First-principles data

Task: estimate the r2SCAN+rVV10 result for C14 TiCr2 (space group P63/mmc).
Answer: volume 13.2 A^3/atom
Measurements on it find a volume of 14.05 Å³/atom (diffraction).

Q: What does r²SCAN give for La2Li3AlSn4 (space group P-4m2)?
A: The formation energy from the elements is -0.67 eV/atom.

Task: estimate the vdW-DF result for monoclinic C₆CsCu₃K₂ (space group C2/m, monoclinic).
Answer: hole conductivity effective mass (directional harmonic mean) 1.134 m₀

Q: What does LDA give for trigonal CrSSe (space group P3m1, trigonal) (on the lattice of VSeS)?
A: The computed energy gap is 0.00 eV.

Task: estimate the optB88-vdW result for tetragonal AgAuSc (space group P4/mmm, tetragonal).
Answer: formation energy from the elements -0.61 eV/atom

Q: What does MN12-SX give for GaAlSe2 (space group I4/mcm)?
A: The computed Eg (direct) is 1.289 eV.

Q: What does SOGGA11-X give for monoclinic Ge₂O₆TiZr (space group Pm, monoclinic)?
A: The computed energy gap is 5.59 eV.

Task: estimate the HSE result for Sb2S3 (space group R-3c) (at 0.5 GPa).
Answer: computed energy gap 1.75 eV
As measured, Sb2S3 (Pnma) at ambient pressure has a band gap of 1.62 eV.

Q: What does rev-vdW-DF2 give for rhombohedral GeSbTe₃ (space group R3m, rhombohedral) (+3% biaxial strain in the (0001) plane) (remark: doubtful)?
A: The strain energy is 8.066 meV atom⁻¹.

Task: estimate the r²SCAN result for BaZn2O3 (space group Immm).
Answer: computed energy gap 2.11 eV

Task: estimate the GGA-PBEsol result for cubic Co₄NbRu (space group F4̄3m, cubic) (+1.5% biaxial strain in the (111) plane, other dimensions held).
Answer: magnetic moment 1.01 μ_B/atom

Task: estimate the HSEsol result for trigonal CPb₅Si₁₀ (space group P3m1, trigonal).
Answer: computed energy gap 0.00 eV